Computed values

| Compound | Space group | System | Functional | Remark | Result | experiment |
|---|---|---|---|---|---|---|
| Au2Cu3NiIn2 | Amm2 | - | r2SCAN+rVV10 | - | D(E) averaged from about 0.2 eV below to about 0.2 eV above E<sub>F</sub> 0.349 states/eV per atom | - |
| Co2FeAl | Fm-3m | +2.4% biaxial strain in the (110) plane, other dimensions held | HSE06 hybrid DFT | - | D(E) averaged from about 0.2 eV below to about 0.2 eV above E<sub>F</sub> 0.464 states/eV per atom; spin polarization near E<sub>F</sub> -40.97 %; largest atomic spin magnetic moment 3.184 μB | CoFe0.5Al0.5 (Pm-3m): ordered moment = 2.68 μB (film, 10 nm, for Fe, 300 K, XMCD sum rules) |
| V5Sb4 | I4/m | - | mBEEF | - | D(E) averaged from about 0.2 eV below to about 0.2 eV above E<sub>F</sub> 0.663 states/eV per atom | - |
| CCrHfN | #156 | - | DFT (PBEsol) | not the ground state | D(E) averaged from about 0.2 eV below to about 0.2 eV above E<sub>F</sub> 0.330 states/eV per atom; spin polarization near E<sub>F</sub> 3.26 %; largest atomic spin magnetic moment 2.075 μB | - |
| N<sub>3</sub>Nb<sub>2</sub>V | #155 | +0.8% [1-100] uniaxial strain | r2SCAN meta-GGA | - | D(E) averaged from about 0.2 eV below to about 0.2 eV above E<sub>F</sub> 0.105 states/eV per atom; total energy per atom referenced to zero strain 0.863 meV atom⁻¹; tension-positive uniaxial stress 3.737 GPa | - |
| CIn<sub>2</sub>NSc<sub>6</sub> | #123 | - | WC | - | D(E) averaged from about 0.2 eV below to about 0.2 eV above E<sub>F</sub> 0.393 states/eV per atom | - |
| CdHg<sub>2</sub>Te<sub>3</sub> | #164 | - | optB88-vdW | doubtful | D(E) averaged from about 0.2 eV below to about 0.2 eV above E<sub>F</sub> 0.545 states/eV per atom | - |
| S<sub>4</sub>V<sub>5</sub> | #87 | - | MS-B86bl | - | D(E) averaged from about 0.2 eV below to about 0.2 eV above E<sub>F</sub> 0.601 states/eV per atom | - |
| ordered In<sub>0.75</sub>Al<sub>0.25</sub>P | #166 | external pressure of 6 GPa | DFT (PBEsol) | doubtful: the k-mesh, or the interpolation on it, may be too coarse | D(E) averaged from about 0.2 eV below to about 0.2 eV above E<sub>F</sub> 0.427 states/eV per atom | - |
| MnNi<sub>3</sub> | #194 | - | DFT (PBEsol) | doubtful | D(E) averaged from about 0.2 eV below to about 0.2 eV above E<sub>F</sub> 1.312 states/eV per atom; largest atomic spin magnetic moment 2.913 μB | MnNi3 (Pm-3m): ordered moment = 3.18 μB (for Mn, ordered alloy, average Mn moment) |
| Ni<sub>7</sub>Si | #225 | [111] axis strained by +2.4%, remaining dimensions unchanged | DFT (PBEsol) | - | D(E) averaged from about 0.2 eV below to about 0.2 eV above E<sub>F</sub> 1.290 states/eV per atom; spin polarization near E<sub>F</sub> -64.14 %; largest atomic spin magnetic moment 0.615 μB; total energy per atom referenced to zero strain 6.898 meV atom⁻¹; tension-positive uniaxial stress 9.146 GPa | - |
| MgZr2Mo | P4/mmm | +2.25% uniaxial strain along [001], other dimensions held | DFT-LDA | - | D(E) averaged from about 0.2 eV below to about 0.2 eV above E<sub>F</sub> 1.025 states/eV per atom; mean Fermi speed 2.969 10⁵ m/s | - |
| CrCuPt<sub>6</sub> | #225 | external pressure of 2 GPa | DFT-LDA | - | D(E) averaged from about 0.2 eV below to about 0.2 eV above E<sub>F</sub> 1.098 states/eV per atom; spin polarization near E<sub>F</sub> 21.92 %; largest atomic spin magnetic moment 2.411 μB | - |
| C<sub>4</sub>SiTa<sub>2</sub>V | #156 | - | DFT (PBEsol) | - | D(E) averaged from about 0.2 eV below to about 0.2 eV above E<sub>F</sub> 0.375 states/eV per atom; G<sub>H</sub> 79.13 GPa; E<sub>Hill</sub> 211.6 GPa; C11 349.4 GPa; C12 138.0 GPa; C13 157.6 GPa | - |
| MnPt<sub>3</sub> | #123 | - | OFR2 | not the ground state | D(E) averaged from about 0.2 eV below to about 0.2 eV above E<sub>F</sub> 1.018 states/eV per atom; mean Fermi speed 4.161 10⁵ m/s; spin polarization near E<sub>F</sub> 45.38 %; largest atomic spin magnetic moment 3.671 μB | MnPt3 (Pm-3m): ordered moment = 3.6 μB (for Mn, 77 K, neutron diffraction with magnetization) |
| Sn4SSe2Te | R3m | on the lattice of Ge4SSe2Te | r2SCAN meta-GGA | - | D(E) averaged from about 0.2 eV below to about 0.2 eV above E<sub>F</sub> 0.146 states/eV per atom | - |